Calculated properties

## rutile TiO2 (space group P42/mnm)
GGA-PBEsol results
calculated widest gap near the Fermi level: 1.864 eV
calculated gap between filled and empty levels: 1.864 eV
experiment: band gap 3.0 eV (rutile, bulk)

## macedonite (PbTiO3), V(O)^× defect (next to 2 Ti), periodic cell with 30 atoms
LDA results
calculated widest gap near the Fermi level: 0.889 eV
calculated gap between filled and empty levels: 0.252 eV

## cubic Ba2HfZrO6 (space group Fm-3m)
GGA-PBEsol results
calculated widest gap near the Fermi level: 3.231 eV
calculated gap between filled and empty levels: 3.231 eV

## monoclinic Ga3PAs2 (space group Cm)
LDA results
calculated widest gap near the Fermi level: 0.710 eV
calculated gap between filled and empty levels: 0.710 eV

## 6H-ZnS, V(S)^× defect (site 1 of 3), periodic cell with 36 atoms
WC results
calculated widest gap near the Fermi level: 2.209 eV
calculated gap between filled and empty levels: 2.209 eV
experiment: undoped ZnS (6H, P63mc): band gap 3.84 eV

## trigonal La3YO6 (space group P3m1)
HSE06@PBE results
calculated widest gap near the Fermi level: 5.643 eV
calculated gap between filled and empty levels: 5.643 eV

## GaTeCl, Si(Ga) defect in a sheet, 1 in every 12 substituted
HSE06@PBE results
calculated widest gap near the Fermi level: 1.669 eV
calculated gap between filled and empty levels: 0.942 eV
net spin moment of the cell: 1 μB
largest spin moment on one atom: 0.155 μB

## monoclinic AlSe (space group C2/m), Se(i)^× defect, periodic cell with 36 atoms
r2SCAN+rVV10 results
calculated widest gap near the Fermi level: 1.961 eV
calculated gap between filled and empty levels: 1.961 eV

## Li3Sb (space group Fm-3m), neutral Sb vacancy, 32-atom cell
LDA results
remark: doubtful: the moment doesn't fit the electron count, so bands are partly filled on this k-mesh
calculated widest gap near the Fermi level: 0.414 eV
calculated gap between filled and empty levels: 0.000 eV
experiment: undoped Li3Sb (β, Fm-3m): band gap 1.25 eV

## rhombohedral GaAl5N6 (space group R3), H(i)^× defect, periodic cell with 48 atoms
GGA-PBE results
calculated widest gap near the Fermi level: 2.826 eV
calculated gap between filled and empty levels: 0.207 eV

## rhombohedral TiSi4C5 (space group R3m)
GFN1-xTB (tight binding) results
calculated widest gap near the Fermi level: 0.596 eV
calculated gap between filled and empty levels: 0.596 eV

## Ca2GeO4 (space group P21/c), Cl substituting for O (site 2 of 4), 1 in 16
HSE06 results
calculated widest gap near the Fermi level: 2.262 eV
calculated gap between filled and empty levels: 1.684 eV
net spin moment of the cell: 1 μB
largest spin moment on one atom: 0.137 μB

## monoclinic HfGeZrTiO8 (space group C2)
GGA-PBEsol results
remark: doubtful: it relaxed to a cell whose proportions differ from the given one's by over 8%
calculated widest gap near the Fermi level: 3.210 eV
calculated gap between filled and empty levels: 3.210 eV

## trigonal Sn2GeSeTe2 (space group P3m1)
GGA-PBEsol results
calculated widest gap near the Fermi level: 0.405 eV
calculated gap between filled and empty levels: 0.405 eV

## 2H-MoTe2
PBE0@PBE results
calculated widest gap near the Fermi level: 1.737 eV
calculated gap between filled and empty levels: 1.737 eV
experiment: band gap 1.0 eV (indirect, bulk)

## w-BN (space group P63mc), neutral N vacancy, 36-atom cell
HSE06 results
calculated widest gap near the Fermi level: 3.586 eV
calculated gap between filled and empty levels: 0.706 eV
net spin moment of the cell: 1 μB
largest spin moment on one atom: 0.201 μB
experiment: undoped BN (hexagonal (α-BN), P63/mmc): band gap 6.0 eV (approximate)

## orthorhombic Ge2Si (space group Pmn21)
GGA-PBEsol results
calculated widest gap near the Fermi level: 0.503 eV
calculated gap between filled and empty levels: 0.503 eV

## rhombohedral K4ZnP2 (space group R-3m), Ga(Zn) defect, +3% biaxial strain in the (0001) plane (indexed on the ordered cell), 1 in 4
r²SCAN results
calculated widest gap near the Fermi level: 1.074 eV
calculated gap between filled and empty levels: 0.000 eV

## W3MoSe8 (space group Pmm2), neutral Mo-on-W antisite (site 1 of 3), 24-atom cell
HSE06@PBE results
calculated widest gap near the Fermi level: 1.254 eV
calculated gap between filled and empty levels: 1.254 eV

## trigonal ordered MoS0.5Se1.5 (space group P3m1), Bi(Mo) defect (next to 6 Se), 1 in every 8 substituted
optB88-vdW results
calculated widest gap near the Fermi level: 0.207 eV
calculated gap between filled and empty levels: 0.000 eV

## trigonal LaYO3 (space group P-3m1), F(O) defect (next to 4 Y), doped with 16.7% fluorine
B3LYP results
remark: doubtful: the moment doesn't fit the electron count, so bands are partly filled on this k-mesh
calculated widest gap near the Fermi level: 4.280 eV
calculated gap between filled and empty levels: 0.000 eV
net spin moment of the cell: 0.625 μB
largest spin moment on one atom: 0.188 μB

## alpha-Si3N4, O(N) defect (site 2 of 4), 1 in every 16 substituted
B3LYP results
remark: doubtful: the run may have ended in a false, metastable or unconverged electronic or spin state
calculated widest gap near the Fermi level: 5.325 eV
calculated gap between filled and empty levels: 0.000 eV
net spin moment of the cell: 0.000 μB
largest spin moment on one atom: 0.000 μB
experiment: undoped Si3N4 (P31c): optical gap 5.6 eV (powder, diffuse reflectance edge)

## orthorhombic ScBiO2Te (space group Fmm2), Bi(Sc)^× defect, biaxially strained by -2% in the (110) plane (ordered-cell indices), supercell of 25 atoms
HSE06 results
calculated widest gap near the Fermi level: 1.276 eV
calculated gap between filled and empty levels: 1.276 eV

## orthorhombic IrSbS (space group Pmn21)
PBE0@PBE results
calculated widest gap near the Fermi level: 1.862 eV
calculated gap between filled and empty levels: 1.862 eV

## trigonal WMoS3Te (space group P3m1), Cl(S) defect (site 1 of 3), doped with 8.33% chlorine
LDA results
calculated widest gap near the Fermi level: 0.211 eV
calculated gap between filled and empty levels: 0.000 eV

## rhombohedral Zn3GeO4 (space group R3m), V(Zn)^× defect (site 1 of 3), periodic cell with 32 atoms
rev-vdW-DF2 results
remark: doubtful: the cells may differ in a second way, such as a distortion that only some of them made, so their differences needn't come from the stated change
calculated widest gap near the Fermi level: 0.599 eV
calculated gap between filled and empty levels: 0.599 eV

## monoclinic MgCdZn2O4 (space group Pm), N(O) defect (next to 1 Cd, 2 Mg and 1 Zn), 1 in every 16 substituted
AM05 results
calculated widest gap near the Fermi level: 0.621 eV
calculated gap between filled and empty levels: 0.107 eV

## monoclinic WMo3S4Se4 (space group Pm)
HSE06@PBE results
calculated widest gap near the Fermi level: 1.222 eV
calculated gap between filled and empty levels: 1.222 eV

## rhombohedral ordered Mg0.5Zn0.5O (space group R3m)
GGA-PBE results
calculated widest gap near the Fermi level: 1.868 eV
calculated gap between filled and empty levels: 1.868 eV
experiment: Mg0.5Zn0.5O (alloy, P63mc): band gap 4.5 eV (film)

## monoclinic ordered Si0.75Ge0.25O2 (space group C2), Ge(Si)^× defect (site 1 of 2), periodic cell with 24 atoms
r²SCAN results
calculated widest gap near the Fermi level: 5.178 eV
calculated gap between filled and empty levels: 5.178 eV

## Li2InAlS4 (space group I-4)
HSE06@PBE results
calculated widest gap near the Fermi level: 3.999 eV
calculated gap between filled and empty levels: 3.999 eV

## rhombohedral ordered Mg0.4Zn0.6S (space group R3m), Li(Mg) defect (site 2 of 2), 1 in every 8 substituted
AM05 results
calculated widest gap near the Fermi level: 2.576 eV
calculated gap between filled and empty levels: 0.000 eV